1. Mo1 S1 Se1 (space group P-6m2, no. 187): HSE06 hybrid DFT calculated E_gap 0.99 eV; vs observed: Mo1 S1 Se1 (P3m1): optical gap = 1.78 eV (film, 1 layer, 0 K, photoluminescence of the neutral exciton)
2. PdVTe5 (space group Cmcm): r2SCAN+rVV10 calculated E_gap 0.00 eV
3. C7H7NO (space group P21/c): r2SCAN+rVV10 calculated E_gap 3.03 eV
4. B2 K2 Np1 O6 (space group R-3m, no. 166): r2SCAN meta-GGA calculated E_gap 1.67 eV
5. InRuI₆ (indium ruthenium iodide) (space group C2, no. 5): r2SCAN+rVV10 calculated E_gap 0.27 eV
6. Al₄V₂O₉ (aluminum vanadium oxide) (space group P-3c1, no. 165): HSE06 hybrid DFT calculated E_gap 2.63 eV
7. Na₂Re₃S₆ (sodium rhenium sulfide) (space group C2/c, no. 15): HSE06 hybrid DFT calculated E_gap 2.30 eV
8. Br8 Ge2 K1 Pu1 (space group P-1, no. 2): HSE06 hybrid DFT calculated E_gap 2.95 eV
9. K₂NpIr₃O₁₂ (potassium neptunium iridium oxide) (space group R-3m, no. 166): HSE06 hybrid DFT calculated E_gap 0.00 eV
10. HfPtGe (hafnium platinum germanide) (space group Pnma, no. 62): r2SCAN meta-GGA calculated E_gap 0.00 eV
11. B1 O20 P5 Sr6 (space group I-4c2, no. 120): HSE06 hybrid DFT calculated E_gap 6.59 eV
12. LaSbO4 (space group C2/c): HSE06 hybrid DFT calculated E_gap 4.16 eV
13. Rb2ZnSn (space group Cmcm): HSE06 hybrid DFT calculated E_gap 0.83 eV
14. Na2CeScSe4 (space group P2/m): HSE06 hybrid DFT calculated E_gap 2.41 eV
15. Ba₂Ag₄Sn₃Ge (barium silver tin germanide) (space group P-4m2, no. 115): HSE06 hybrid DFT calculated E_gap 0.00 eV
16. Mo-Ru compound MoRu₃ (space group Pmm2, no. 25): HSE06 hybrid DFT calculated E_gap 0.00 eV